Calculated properties

According to SOGGA11, a neutral Scᵢ center in CMn₂Sc₂Si₂ (space group I4/mmm) (35-atom simulation cell) has a density of states within about 0.4 eV of the Fermi level of 0.854 states/eV per atom, a spin polarisation near the Fermi level of -2.82 % and a largest spin moment on one atom of 0.546 μB.

According to hybrid DFT (HSE06), the (101) surface of Mg5Pt3 (space group I4/mcm) (7.0 Å film) (remark: doubtful) has a density of states within about 0.2 eV of the Fermi level of 0.317 states/eV per atom.

At the PET-OMAD-S (machine-learned potential) level, Au₂BiSn (space group P6̄m2) shows a bulk modulus of 84 GPa.

According to DFT (PBEsol), N substituting for C (next to 6 V) in VTaCSi (space group P-3m1) (1 in 8) has a substitution energy of -1.14 eV.

At the PET-OMat-S (machine-learned potential) level, Ga₃In₃Sr₂Zn₂ (space group C2) shows a volume of 24.5 Å³ per atom.

According to HISS+SOC, GeSSc₂ (space group R3̄m) has a computed band gap of 0.00 eV.

According to r2SCAN+D3(BJ), a Ca_Nb center in 2H-NbSe₂ (1 of 8 replaced) has a lattice constant a of 3.525 Å, a lattice constant c of 12.79 Å, a mean distance from the doped site to its 6 nearest neighbours of 2.775 Å and a change in volume per atom of 3.088 %.

At the r2SCAN-L level, Ge₂Si₅Sn (space group P4̄2m) shows a volume of 22.4 Å³ per atom.

According to DFT (PBEsol), a Hf_Gd center in ClGdH₂O₂ (space group P2₁/m) (1 of 4 replaced) has a substitution energy of 2.29 eV.

According to DSH, Cs3SO4F (space group P-43m) has a computed widest gap near the Fermi level of 9.178 eV and a computed gap between filled and empty levels of 9.178 eV.

According to DFT (r2SCAN), a neutral V_C center (next to 6 Nb) in AlC₂Nb₂W (space group P6₃mc) (48-atom simulation cell) has a mean outward shift of the defect site's first shell of neighbours of -0.001 Å and a largest shift of a host atom of 0.063 Å.

According to vdW-DF-cx, Ag₂Au₃In (space group P6̄m2) has a density of states within about 0.4 eV of the Fermi level of 0.295 states/eV per atom.

At the DFT (PBEsol) level, a Te_S center (5-fold site) in CsLiMgS₂ (space group C2/m) (1 of 12 replaced) shows a substitution energy of 1.47 eV.

At the WC level, Ta2W6NbMo (space group Amm2) (remark: doubtful: it includes the strain energy of another functional's geometry) shows an energy of mixing from TaW3Mo and TaW3Nb in the Fmm2 structure of -16.31 meV/atom.

At the PET-OMAD-S (machine-learned potential) level, SbSnTi(010) (space group Fddd) (d_slab = 12.1 Å) shows a surface energy of 1.03 J/m².

At the HISS level, Mg₂NiO₃(112̄0) (space group P3̄m1) (d_slab = 6.0 Å) shows a net moment of 0.33 μB per atom.

According to HSEsol, a neutral V_Ga center (9-fold site) in CoGa₅ (space group I4/mcm) (24-atom simulation cell) has a density of states within about 0.4 eV of the Fermi level of 0.285 states/eV per atom.

At the optB86b-vdW level, a neutral O vacancy (next to 1 Nb and 1 Ta) in K4Ta3NbO12 (space group Im-3m) (40-atom cell) shows a net spin moment of the cell of 0.077 μB and a largest spin moment on one atom of 0.015 μB.

According to MS-B86bl, a neutral V_Ge center in Heusler GeLiNi₂ (pure-element reservoirs, 32-atom supercell) (remark: doubtful: it includes the strain energy of another functional's geometry) has a defect formation energy of 3.52 eV.

At the hybrid DFT (HSE06) level, the (010) surface of BaSr2RhO5 (space group Immm) (8.9 Å film) shows a net moment of 0.11 μB per atom.

According to hybrid DFT (HSE06), an Ir_Ni center in a sheet of NiS₂ (1 of 8 replaced) has a work function of 5.68 eV.

At the DFT (PBEsol) level, a thin (0001)-oriented layer of Au₃Mn (slab thickness of about 9 Å) (remark: not the ground state) shows a net moment of 1.12 μB per atom.

At the hybrid DFT (HSE06) level, a Sb_Se center in CdS₇SeZn₇ (space group P3m1) (1 of 4 replaced) shows a computed widest gap near the Fermi level of 0.515 eV and a computed gap between filled and empty levels of 0.000 eV.

According to DFT-LDA, a thin (0001)-oriented layer of Co₅Ru₂ (approx. thickness: 14 Å, orientation: {111} (parent cubic basis)) has a work function of 5.53 eV.

At the DFT (r2SCAN) level, an Ir_Si center in Si₂Y (space group P6/mmm) (2.08% Ir doping) shows a density of states within about 0.4 eV of the Fermi level of 0.451 states/eV per atom.

At the MGGAC level, Cu3Al (space group Pmmn) shows a density of states within about 0.4 eV of the Fermi level of 0.301 states/eV per atom.

At the PET-OMat-S (machine-learned potential) level, Ta₂Te₃ (space group P2₁/m) (remark: doubtful: it includes the strain energy of another functional's geometry) shows an energy of formation of -0.30 eV per atom.

According to PBEsol+DMFT, an Ag_Co center in full-Heusler AlCo₂Fe (1 of 16 replaced) has a largest lasting moment of a d shell in the paramagnet of 2.526 μB and a largest instantaneous moment of a d shell of 2.745 μB.

According to DFT (PBEsol), LiC₂HO₂ (space group P1̄) has a volume of 9.7 Å³ per atom. When it is measured, the volume is 9.79 Å³/atom (120 K, diffraction).

At the r2SCAN+rVV10 level, Ni₄P₂Yb (space group P4₂/mnm) shows a density of states within about 0.4 eV of the Fermi level of 1.718 states/eV per atom.

According to optPBE-vdW, a Mo_Ti center in NTi₃Zn₃ (space group Fd3̄m) (1 of 12 replaced) has a substitution energy of 0.90 eV.

At the r2SCAN+rVV10 level, CdCl₆V₂ (space group C2/m) (remark: not the ground state) shows a mean spacing of the layers of 5.763 Å.